Calculated properties

We ran DFT-LDA on γ-Co2SiO4 (at a pressure of 12 GPa) and found that its magnetization M is 0.86 μB per atom.
When CoAl4O7 (space group C2/c) is calculated with r²SCAN, the magnetization M is 0.25 μB per atom.
We ran AM05 on Ti3Mn3InSb (space group Amm2) (+2.4% biaxial strain in the (001) plane) (remark: doubtful) and found that its magnetization M is 0.60 μB per atom.
When ErMn2AlAs (space group I4mm) is calculated with r²SCAN, the magnetization M is 1.52 μB per atom.
We ran GGA-PBEsol on MnCo3PtNi3 (space group P-4m2) and found that its magnetization M is 1.15 μB per atom.
When Fe2Co5Pt3 (space group P3m1) is calculated with PW91, the magnetization M is 1.41 μB per atom.
When α-TiCl3 is calculated with DFT-LDA, the magnetization M is 0.25 μB per atom.
We ran r²SCAN on CsFeTiF6 (space group Imma) and found that its magnetization M is 0.56 μB per atom.
When L10 FeNi (space group P4/mmm) is calculated with GGA-PBEsol, the magnetization M is 1.58 μB per atom. Experimentally, Fe0.5Ni0.5 (alloy, Fm-3m) has a saturation moment per atom of 1.69 μB (experimental value quoted from Swartzendruber et al.).
We ran GGA-PBEsol on PbFe2SnO6 (space group R3) (-2.4% uniaxial strain along [0001]) and found that its magnetization M is 0.00 μB per atom.
We ran PBE+U on KVRe2O8 (space group P-3m1) and found that its magnetization M is 0.17 μB per atom.
We ran GGA-PBEsol on MgCo3Ni3Sn6 (space group Cmm2) (ε_biax = -0.8% in the (001) plane) and found that its magnetization M is 0.07 μB per atom.
When LaVO3 (space group Pnma) (+1% biaxial (001) strain at constant perpendicular cell length) is calculated with GGA-PBE, the magnetization M is 0.40 μB per atom.
When Fe4O3F5 (space group Amm2) (-0.75% uniaxial deformation along [010]) is calculated with GGA-PBEsol, the magnetization M is 0.03 μB per atom.
When HfCr6Ga6 (space group Immm) is calculated with GGA-PBE, the magnetization M is 0.00 μB per atom.
We ran rSCAN on TiTaRuCo (space group P4mm) and found that its magnetization M is 0.44 μB per atom.